Computed values

| Crystal | Space group | System | Theory | Volume [Å³ per atom] | experiment |
|---|---|---|---|---|---|
| cubic CaZrF6 | Fm-3m | +0.8% biaxial strain in the (001) plane | r2SCAN | 19.7 | - |
| CsAlSi | P6_3/mmc | - | vdW-DF3-opt2 | 32.1 | - |
| Ge3Pb3C2 | Pmm2 | - | HSE06 | 21.5 | - |
| RbBrF2 | P6_3/mmc | +2% biaxial strain in the (0001) plane | PBEsol | 27.3 | - |
| A15 Nb3Rh | - | - | AM05 | 16.8 | volume 16.73 Å³/atom (diffraction) |
| Mg2Ni3As | R-3m | - | rev-vdW-DF2 | 13.7 | - |
| Pb5Sb2OTe | P4/mmm | - | r2SCAN | 30.4 | - |
| In3AlTe6 | R3 | - | r2SCAN | 31.2 | - |
| PtSSe | R-3m | - | rVV10 | 21.1 | - |
| Al2S3 | R-3 | - | r2SCAN | 17.7 | - |
| ZrTiSi2 | Amm2 | - | optB86b-vdW | 16.3 | - |
| SrLuZn2Ga2 | P-3m1 | - | r2SCAN | 21.6 | - |